[mBJ] Y3AlO6 in R3, No. 146, using the In3AlO6 cell parameters: computed band gap = 6.28 eV
[HSE06] ilmenite AgSbO3 (remark: doubtful: the step to a band edge, which was taken from another method's bands, may not hold here): computed band gap = 1.60 eV [expt.: band gap 2.5 eV (ilmenite, ceramic, 300 K, spectroscopic ellipsometry)]
[HSE06] Mo2SeTe3, sheet, -0.5% uniaxial strain in its plane, at right angles to a shortest lattice vector: computed band gap = 1.76 eV
[r²SCAN] Sn3Pb3C4Ge2 in P3m1, at 4.5 GPa: computed band gap = 0.00 eV
[PBE0] zinc blende GaN in F-43m, No. 216: computed band gap = 3.33 eV [expt.: band gap 3.3 eV (zincblende, 0 K, direct)]
[HSEsol] Cr2GeO4F2 in Pnma, No. 62 (remark: not the ground state): computed band gap = 4.22 eV
[GW (G₀W₀@PBE)] TlCl in Fm-3m: computed band gap = 3.96 eV [expt.: TlCl (CsCl structure, Pm-3m): band gap 3.25 eV (4.2 K, indirect, X6+ to R6-)]
[r²SCAN] Ba2ZrTiO6 in Fm-3m, No. 225: computed band gap = 2.81 eV [expt.: Ba2ZrTiO6 (alloy, Pm-3m): band gap 3.3 eV (diffuse reflectance)]